DFT results

According to HSE06, a (101̄0) slab of trigonal Pd₂Te₃ (P3̄m1, no. 164) (10.6 Å film) has a calculated bandgap of 0.0 eV.

At the PBEsol level, the (010) surface of CdZnO2 (Pna21) (6.9 Å film) shows a calculated bandgap of 0.9 eV.

According to HSE06, monoclinic CdSn₃At₈ (Pm, no. 6) has a calculated bandgap of 1.7 eV.

At the r2SCAN+rVV10 level, a (101̄0) slab of trigonal Ca₂PbBr₆ (P3̄1m, no. 162) (18.9 Å film) shows a calculated bandgap of 4.1 eV.

At the HSE06 level, the (110) surface of BiNbO4 (Cmc21) (11.3 Å film) shows a calculated bandgap of 3.9 eV. Experimentally, bulk BiNbO4 (phase not stated) has a band gap of 2.6 eV.

According to HSE06, a (110) film of La5AgZn4 (about 8 Å thick, with Au for the outermost Ag) has a calculated bandgap of 0.0 eV.

At the PBEsol level, the (10-10) surface of BaCaF2 (R-3m) (6.3 Å film) shows a calculated bandgap of 0.0 eV.

According to vdW-DF-cx, tetragonal RbVN₂ (I4̄2d, no. 122) has a calculated bandgap of 0.7 eV.

According to r2SCAN, a (110) slab of tetragonal ScV₂ (I4/mmm, no. 139) (11.2 Å film) has a calculated bandgap of 0.0 eV.

According to HSE06, a (010) slab of monoclinic Cs₂TlSb (P2₁/m, no. 11) (4.7 Å film) has a calculated bandgap of 1.7 eV.

According to r2SCAN, tetragonal ordered YAs₀.₂Sb₀.₈ (I4/mmm, no. 139) has a calculated bandgap of 0.0 eV.

At the r2SCAN+D3(BJ) level, a 2D slab of Bi₂Sb₂TeSe₅ shows a calculated bandgap of 0.9 eV.

According to AM05, monoclinic LiAuS₂ (C2/m, no. 12) has a calculated bandgap of 0.0 eV.

At the HSEsol level, hexagonal NaBC (P6̄m2, no. 187) shows a calculated bandgap of 0.9 eV.

According to LDA, a 2D slab of 14H polytype of lead(II) iodide (2 layers) has a calculated bandgap of 2.3 eV. In the lab, PbI2 (R-3m) shows a band gap of 2.8 eV (film, 2 layers, scanning tunnelling spectroscopy).

According to r2SCAN+SOC, the (100) surface of Ir8Cu (I4/mmm) (16.2 Å film) has a calculated bandgap of 0.0 eV.